How well do first-principles methods describe K2Mo4O13 (P-1)?

Volume
- calculated, r²SCAN: 14.97 Å³/atom
- calculated, r2SCAN+rVV10: 14.43 Å³/atom
- measured: 14.75 Å³/atom (diffraction)